With r2SCAN, we obtain for a neutral Si vacancy (V_Si) in C40 CrSi2 (in the silicon-rich limit) an E_f of 1.29 eV.

With r2SCAN, we obtain for the (0001) surface of α-Co (space group No. 194) (Co-terminated, with Co beneath) an E_surf of 2.18 J m-2. As measured, Co (β (HCP), P63/mmc) has a mean surface energy of 2.1 J/m².

With r2SCAN with HSE06 band edges, we obtain for Bi on Pb's site in Pb6B10O21 (space group P-1) (site 2i at 0.24 0.26 0.06, in the growth that favours it most) (remark: further charges may be stable) a defect formation enthalpy with the Fermi energy at midgap of 0.27 eV.

With PBE0, we obtain for a Sn vacancy (V_Sn) in rutile SnO2 (remark: v_Sn can rearrange into a lower defect) a metastable (3−/2−) level relative to the valence band maximum of 2.60 eV.

With r2SCAN with HSE06 band edges, we obtain for a F-for-O substitution (F_O) in tetragonal HfSrO3 (space group No. 140) (Wyckoff position 8h (0.2, 0.7, 0), at the chemical potential limit most favourable to the defect) (remark: further charges may be stable; The perfect crystal gains by a distortion that a defect or a carrier set off in another calculation, so it is probably unstable at 0 K, and these numbers are for the undistorted form) a defect formation enthalpy with the Fermi energy at midgap of -1.10 eV.

Calculations on a Se vacancy (V_Se) in rhombohedral ZrIn3Sc3Se8 (space group No. 166) (Wyckoff position 18h (0.17, 0.83, 0.57), at the chemical potential limit most favourable to the defect) with r2SCAN+rVV10 with HSE06 band edges (remark: further charges may be stable) yield a ΔE_f(q = +2) with the Fermi energy at the VBM of 2.71 eV, a ΔE_f(q = +1) with the Fermi energy at the VBM of 2.38 eV and a ΔE_f(q = 0) with the Fermi energy at the VBM of 2.27 eV.

With r2SCAN+rVV10 with HSE06 band edges, we obtain for Al vacancy in Mg2Al2Se5 (space group P-3m1) a (1−/1+) level relative to the valence band maximum of 0.64 eV, a (1−/1+) level's depth below the conduction band minimum of 1.50 eV, a (2−/1−) level relative to the valence band maximum of 0.91 eV, a (2−/1−) level's depth below the conduction band minimum of 1.22 eV, a (3−/2−) level relative to the valence band maximum of 1.07 eV and a (3−/2−) level's depth below the conduction band minimum of 1.06 eV.

With r2SCAN, we obtain for the (122) surface of Na2Cu5Si4O14 (space group P-1) (ending in O (out of SiO) over O, Si, Si (out of SiO) and O) a magnetic moment within the atomic spheres of the uppermost Cu atoms of 0.62 μB.

Calculations on P on Si's site next to P on Si's site in Si2N2O (space group Cmc21) with HSE06 (remark: some electrons of P_Si–P_Si(-4) may be the host's own; P_Si–P_Si(-4) may not be converged; some electrons of P_Si(-3) may be the host's own) yield a complex binding energy for (P_Si–P_Si)′′′′ from P_Si′′′ + P_Si′ (isolated defects minus complex) of -0.28 eV.

With r2SCAN, we obtain for the (001) surface of RbCrO3Cl (space group P21/c) (ending in O over RbCrCl) an O surface-atom displacement along the outward normal, referenced to the slab center of -0.15 angstrom.

Calculations on a neutral vanadium vacancy (Vac_V) in monoclinic VOF3 (space group No. 14) (in the vanadium-rich limit) with r2SCAN+rVV10 yield an unrelaxed formation energy E_f of 18.95 eV and a change in net magnetic moment of 1 μB.

With r2SCAN with HSE06 band edges, we obtain for a Cl-for-O substitution (Cl_O) in trigonal ordered Mg0.5Zn0.5O (space group No. 156) (Wyckoff position 1a at (0, 0, 0.61), chemical potentials most favourable to the defect) a ΔE_f(q = +1) with the Fermi energy at the VBM of -1.86 eV and a ΔE_f(q = 0) with the Fermi energy at the VBM of 1.60 eV.

With HSE06, we obtain for the (101) surface of tetragonal ordered In0.75Al0.25Sb (space group No. 121) (terminated by half a plane of Sb, with In beneath, from the bulk band edges) a valence band maximum below the vacuum level of 4.55 eV.

Calculations on the (010) surface of Co3(BO3)2 (space group Pnnm) (ending in O over half a plane of B, 2 O and 3 Co, from the bulk band edges) with r2SCAN+U yield a CBM depth below vacuum of 4.87 eV.

With HSE06, we obtain for an In-for-Cd substitution (In_Cd) in monoclinic CdCu2SiTeSe3 (space group No. 8) a (0/1+) level relative to the valence band maximum of 1.17 eV, a (0/1+) level's depth below the conduction band minimum of 0.20 eV, a (1−/0) level relative to the valence band maximum of 1.32 eV and a (1−/0) level's depth below the conduction band minimum of 0.06 eV.

Calculations on a neutral Bi vacancy (V_Bi) in β-FeBiO3 (in the bismuth-rich limit) with r2SCAN+U (remark: Another defect let the crystal relax to a form that is 4 meV per atom lower, so the crystal is unstable at 0 K) yield an E_f of 4.80 eV.

With r2SCAN, we obtain for the (12-32) surface of rhombohedral InLaBa3O6 (space group No. 167) (terminated by half a plane of La2O2, with O, Ba and 2 O beneath, from the bulk band edges) a CBM depth below vacuum of 0.27 eV.

Calculations on interstitial H (H_i) in rhombohedral SiAsTe3 (space group No. 148) with r2SCAN+rVV10 with HSE06 band edges yield a (1−/1+) level relative to the valence band maximum of 0.21 eV and a (1−/1+) level's depth below the conduction band minimum of 0.81 eV.

With r2SCAN, we obtain for the (101) surface of tetragonal In2Ca4N (space group No. 141) (Ca-terminated, with CaN, Ca and In beneath) a Ca surface-atom displacement along the outward normal, referenced to the slab center of -0.16 angstrom.

Calculations on a Na vacancy (V_Na) in tetragonal NaRbS (space group No. 129) with r2SCAN+rVV10 with HSE06 band edges (remark: further charges may be stable) yield a ZPL of the conduction-band-to-defect transition (initial charge state 0) of 2.48 eV, a lattice relaxation energy for electron capture by the 0 charge state of 0.52 eV, an average phonon energy for electron capture in charge state 0 of 22 meV, a lower-bound Huang-Rhys factor for capture of an electron by the defect with charge 0 of 23.6, a classical nonradiative multiphonon (NMP) barrier for electron capture in charge state 0 of 1.87 eV and an emission maximum assuming radiative electron capture by a center of charge 0 of 1.96 eV.

With r2SCAN+rVV10, we obtain for the (001) surface of C6H2Cl3OTl (space group C2/c) (ending in H over Cl) a H surface-atom displacement along the outward normal, referenced to the slab center of 0.07 angstrom.

With r2SCAN, we obtain for a neutral F vacancy (V_F) in orthorhombic Sr5B3O9F (space group No. 62) (in the fluorine-rich limit) an unrelaxed formation energy E_f of 6.73 eV and a change in net magnetic moment of 1 μB.

Calculations on the (101) surface of MgNiO2 (space group I41/amd) (ending in NiO over MgO) with r2SCAN+U yield an energy of the lowest unoccupied surface state below the CBM of 0.78 eV and a direction-averaged surface stress (tensile positive) of 1.6 N/m.

Calculations on hexagonal Ga2S3 with r2SCAN yield a volume per atom of 22.0 Å³/atom. Measurements on Ga2S3 (Cc) find a volume of 21.34 Å³/atom (294 K, diffraction).

Calculations on the (001) surface of monoclinic MoYN3 (space group No. 15) (N-terminated, with 2 N beneath) with r2SCAN yield a N surface-atom displacement along the outward normal, referenced to the slab center of -0.42 angstrom.

Calculations on the (010) surface of triclinic ordered Ge0.3125Si0.6875 (space group No. 1) (Ge-terminated, with Ge, Si and Si beneath and, on the other side, Si-terminated, with Ge, Si, Si and Ge beneath) with r2SCAN yield a surface energy averaged over both terminations of 1.52 J m-2 and an average isotropic surface stress (positive = tensile) of 1.6 N/m.

Calculations on a random solid solution of Cu2CdSiSeS3 (space group No. 31) with r2SCAN yield a volume per atom of 19.9 Å³/atom.

With r2SCAN, we obtain for a hole trapped by its own lattice distortion in trigonal SnGaBaH (space group No. 156) (remark: no self-trapped carrier was found) an E_ST of 0.00 eV.

With DD-RSH-CAM, we obtain for an O vacancy (V_O) in orthorhombic Mg5B3O9F (space group No. 62) (on the 8d position, fractional coordinates 0.01, 0.14, 0.81) (remark: further charges may be stable) a (0/2+) level relative to the valence band maximum of 5.80 eV, a (0/2+) level's depth below the conduction band minimum of 4.05 eV, a (1−/0) level relative to the valence band maximum of 8.84 eV, a (1−/0) level's depth below the conduction band minimum of 1.01 eV, a (2−/1−) level relative to the valence band maximum of 9.39 eV and a (2−/1−) level's depth below the conduction band minimum of 0.46 eV.

With r2SCAN, we obtain for the (10-17) surface of rhombohedral La2OSeF2 (space group No. 166) (F-terminated, with O beneath) an energy of occupied surface states above the valence band maximum of 0.37 eV and a direction-averaged surface stress (tensile positive) of 0.9 N/m.

With r2SCAN+rVV10 with HSE06 band edges, we obtain for Mo on As's site in Cs3AsS4 (space group Pnma) (in the growth that favours it most) a defect formation enthalpy with the Fermi energy at midgap of -0.17 eV.

Calculations on O vacancy in TeSO4 (space group Ima2) (site 8c at 0.07 0.64 0.5) with DD-RSH-CAM (remark: By its imaginary polar vibration the perfect crystal would distort at 0 K, and these numbers are for the undistorted form) yield a (2−/1−) level relative to the valence band maximum of 3.47 eV and a (2−/1−) level's depth below the conduction band minimum of 2.09 eV.